crystal	symmetry	case	method	volume [Å³/atom]	lab value
triclinic Al1 In1 O1	P1	-	r²SCAN	16.1	-
hexagonal Fe3 Sc1 V1 Zr1	P6$_3$mc	-	r²SCAN	15.2	-
orthorhombic Si1 Ti2 Zr1	Cmcm	-	r²SCAN	17.8	-
tetragonal Fe4 Mn1 N5	I$\bar{4}$	-	PBEsol	9.1	-
tetragonal Au1 Ni1 Pd2	P4/mmm	-	PBEsol	14.2	-
monoclinic Mo2 O8 Tc1	C2/m	-	r2SCAN+U	14.4	-
monoclinic Co1 Ga1 Sb2	Pm	-	r2SCAN+rVV10	22.7	-
half-Heusler LiZnP	-	-	LAK	16.0	volume 16.08 Å³/atom (diffraction)
BiRu2O5	P-1	-	r2SCAN+rVV10	12.1	-
orthorhombic Ir1 Li2 Mg2 Ni2 O8	Cmm2	-	r2SCAN+U	9.7	-
triclinic Co1 Ga1 Ge1 O5	P$\bar{1}$	-	r2SCAN+U	10.1	-
BiMg3O5	P-1	no spin	r2SCAN+rVV10	11.3	-
triclinic Cr1 In2 Te6	P$\bar{1}$	-	r2SCAN+rVV10	32.5	-
tetragonal Cu1 La1 Si1 Te4	P4/nbm	-	r2SCAN+rVV10	28.8	-
CuMoF5	P-1	-	r2SCAN+U	13.9	-
orthorhombic Mo1 Si3	Pmma	-	r²SCAN	15.3	-
triclinic Al1 Bi3 Cu3 In1	P$\bar{1}$	-	r2SCAN+rVV10	22.5	-
YbSc2S4	Pnma	-	HSE06	20.8	-
BaZn3	R-3m	no spin	r²SCAN	24.4	-
tetragonal Al1 Ge1 Mn4 Sn1	P4/nmm	-	r²SCAN	15.7	-
zinc-blende GaAs	F-43m	-	HSE06	22.9	volume 22.59 Å³/atom (diffraction)
HfFeCu2	P-1	-	r²SCAN	13.7	-
CoRh3O6	Pna21	-	r2SCAN+U	10.8	-
Ta2VC2	R-3m	-	r²SCAN	11.9	-